{"compound": "cesium lead tribromide", "space_group": "I4/mcm", "system": "ε_biax = +0.8% in the (110) plane", "method": "MACE-MPA-0 (machine-learned potential)", "volume [Å3/atom]": 42.8, "experiment": "unstrained CsPbBr3 (Pnma): volume 39.83 Å³/atom (diffraction)"}
{"compound": "high-pressure hexagonal dilithium carbonate", "method": "GGA-PBEsol", "volume [Å3/atom]": 8.0, "experiment": "Li2CO3 (C2/c): volume 9.74 Å³/atom (diffraction)"}
{"compound": "La5Te", "space_group": "P4/mmm", "method": "PET-OMat-S (machine-learned potential)", "lowest Γ-point phonon frequency excluding acoustic modes (imaginary reported as negative) [cm^-1]": 43.05}
{"compound": "germanium oxide", "space_group": "P21/c", "system": "at the lattice parameters of TiO2", "method": "GW (G0W0 from PBE)", "calculated VBM–CBM gap [eV]": 2.34, "experiment": "unstrained GeO2 (rutile, P42/mnm): band gap 4.68 eV (10 K, optical absorption)"}
{"compound": "Ga4NAs2Sb", "space_group": "I-4", "method": "rev-vdW-DF2", "remark": "doubtful: it includes the strain energy of another functional's geometry", "formation energy per atom [eV/atom]": -0.16}
{"compound": "dehydroxylated pyrophyllite (Al2Si4O11)", "system": "ε_biax = +1.5% in the (001) plane", "method": "GW (G0W0 from PBEsol)", "calculated smallest valence-to-conduction band gap at the same k-point [eV]": 7.131}
{"compound": "zirconium tin sulfide (ZrSn2S6)", "space_group": "R-3", "method": "MACE-MPA-0+D3(BJ) (machine-learned potential)", "formation energy per atom [eV/atom]": -0.86}
{"compound": "rock-salt NaBr", "space_group": "Fm-3m", "system": "at 6 GPa", "method": "GGA-PBEsol", "remark": "without LO-TO splitting", "highest-frequency Γ mode without LO–TO splitting [cm^-1]": 205, "experiment": "NaBr (Fm-3m): highest zone-centre phonon 135 cm⁻¹ (film, far-infrared transmission)"}